Simulation summary

When CuSbSn [R-3m] is calculated with PBEsol, the enthalpy of formation is 0.05 eV atom⁻¹. We ran HSE06+D3 on C8H7BrS2 [P-1] and found that its calculated lowest direct bandgap is 2.244 eV. We ran r²SCAN on akimotoite (MgSiO3) [R-3] (-3% biaxial strain in the (11-20) plane) and found that its optical absorption threshold at 10 per micron is 8.423 eV, its R(589 nm) is 6.825 %, its n at 589 nm is 1.707, its optical extinction coefficient at a wavelength of 589 nm is 0.000, its n at 193 nm is 1.853 and its optical extinction coefficient at a wavelength of 193 nm is 0.000. Measurements on unstrained MgSiO3 (clinoenstatite) find a refractive index of 1.654 (at 589 nm, single value for biaxial crystal). We ran PBEsol on Cu4Ni3Ru [P-4m2] and found that its min. optical phonon freq. at Γ (imag. as negative) is 129.4 1/cm. When Zr2Ga3 [Cmcm] is calculated with PBEsol, the bulk modulus is 120 GPa. We ran HSE06 on Bi2O6W [Aea2] and found that its calculated band gap is 3.55 eV. When AlHf3 [Pm-3n] is calculated with r²SCAN, the volume is 20.5 Å³ per atom. We ran HSE06 on In3Au2Co2Sb3 [P3m1] and found that its volume is 20.8 Å³ per atom. When MnP-type ZrTe [Pnma] (at 2 GPa) is calculated with LDA, the volume is 23.1 Å³ per atom. Experimentally, ZrTe (Pnma) at ambient pressure has a volume of 24.20 Å³/atom (293 K, diffraction). When CdMoTa2 [P4/mmm] is calculated with PBEsol+DMFT, the largest screened d-shell local moment in the paramagnetic phase is 0.057 μB, the max. d-shell μ_inst is 1.658 μB and the quasi-particle mass in units of the bare band mass is 1.016. When Au3NbSe3Te [R3m] is calculated with PBEsol, the m_e* is 0.23 m₀. We ran HSE06 on Be2HgZn2Se5 [R3m] (-1.5% uniaxial strain along [11-20]) and found that its calculated lowest direct bandgap is 1.463 eV.